With hybrid DFT (HSE06), we obtain for substitutional nitrogen on the oxygen site (2-fold site) in tetragonal Ca₃Ga₂O₆ in I4/mmm (4.17% N substitution) a theoretical largest Eg near the Fermi energy of 2.318 eV, a theoretical HOMO-LUMO gap of 2.318 eV, a total spin magnetic moment of the cell of 1 μB and a largest local spin magnetic moment μ_spin of 0.651 μB.
Calculations on Nb substituting for U in K4BaU3O12 in Im-3m (1 in 6) with hybrid DFT (HSE06) yield a theoretical largest Eg near the Fermi energy of 2.890 eV, a theoretical HOMO-LUMO gap of 0.000 eV, a total spin magnetic moment of the cell of 1 μB and a largest local spin magnetic moment μ_spin of 0.222 μB.
Calculations on substitutional indium on the gallium site (site 1 of 5) in trigonal Ga₅AlAs₄Sb₂ in P3m1 (1 of 20 replaced) with HISS yield a theoretical largest Eg near the Fermi energy of 0.698 eV and a theoretical HOMO-LUMO gap of 0.698 eV.
Calculations on monoclinic Li₂CoGeS₄ in Pc with r2SCAN50 yield a theoretical largest Eg near the Fermi energy of 6.083 eV, a theoretical HOMO-LUMO gap of 6.083 eV and a largest local spin magnetic moment μ_spin of 2.747 μB.
Calculations on substitutional bismuth on the sulfur site (site 2 of 3) in monoclinic Sr₂SiS₄ in P2₁/m (1 of 16 replaced) with r2SCAN0 (remark: doubtful) yield a theoretical largest Eg near the Fermi energy of 2.134 eV. In the lab, undoped Sr2SiS4 (monoclinic P21/m) shows a band gap of 4.35 eV (powder, diffuse reflectance).
Calculations on substitutional boron on the oxygen site in cubic MgO₂ in Pa3̄ (12.5% B substitution) with hybrid DFT (HSE06) yield a theoretical largest Eg near the Fermi energy of 2.041 eV, a theoretical HOMO-LUMO gap of 2.041 eV, a total spin magnetic moment of the cell of 1 μB and a largest local spin magnetic moment μ_spin of 0.288 μB. As measured, MgO2 (Pa-3) has an optical gap of 4.41 eV (nanostructure, UV-Vis absorption).
With HISS+SOC, we obtain for a neutral missing sulfur atom (site 1 of 5) in a sheet of Ta₂Mo₃S₁₀ (30-atom host supercell) (remark: doubtful) a theoretical largest Eg near the Fermi energy of 0.466 eV.
Calculations on a neutral Tl-on-La antisite in LaYTl2S4 in P2/m (32-atom cell) with DD-r2SCANH yield a theoretical largest Eg near the Fermi energy of 1.093 eV and a theoretical HOMO-LUMO gap of 1.043 eV.